Calculated properties

ThIrSi (space group No. 109) by r2SCAN meta-GGA → V/N 21.0 Å3/atom
Hf3Se (space group No. 82) by r2SCAN meta-GGA → D_calc 12.78 g/cm^3, ΔE vs. competing phases 77 meV atom⁻¹, E_coh 6.03 eV per atom, N(EF) 0.61 per eV per atom
Rb2NbCl6 (space group No. 139) by HSE06 hybrid DFT → calculated Eg (direct) 1.68 eV
Cs3EuAlTe4 (space group C2) by DFT (PBE) → maximum on-site magnetic moment 6.86 Bohr magnetons, Js 0.17 T, E(lowest non-FM order) − E(FM) 0.0 meV per magnetic atom
delta-NiIn (space group No. 221) by the RPA on formation and cohesion (on PBEsol's orbitals) (remark: from fcc In) → RPA formation energy -0.14 eV per atom [measured: NiIn (P6/mmm): formation enthalpy -0.245 eV per atom (at 298 K)]
(SOF3)(BF4) (space group No. 160) by r2SCAN+D4 → D_calc 2.52 g/cm^3, ΔE vs. competing phases 91 meV atom⁻¹
BeAlMoO4 (space group No. 62) by r2SCAN+U → total magnetic moment per atom 0.00 μB per atom
Na2Ni2O4I (space group No. 10) by r2SCAN meta-GGA (remark: the magnetic order is undecided) → maximum on-site magnetic moment 0.82 Bohr magnetons, Js 0.09 T, E(lowest non-FM order) − E(FM) 1 meV per magnetic atom
FeGaCl6 (space group No. 13) by r2SCAN+U → ΔHf -1.16 eV per atom
Ba3GaSnH5 (space group R3m) by r2SCAN meta-GGA → D_calc 4.47 g/cm^3, ΔE vs. competing phases 29 meV atom⁻¹, E_coh 2.99 eV per atom
L12 Zr3In by r2SCAN meta-GGA → total magnetic moment per atom 0.00 μB per atom
CuMn(HF2)2F2 (space group No. 14) by r2SCAN+U → maximum on-site magnetic moment 4.09 Bohr magnetons, Js 0.40 T, E(lowest non-FM order) − E(FM) 6 meV per magnetic atom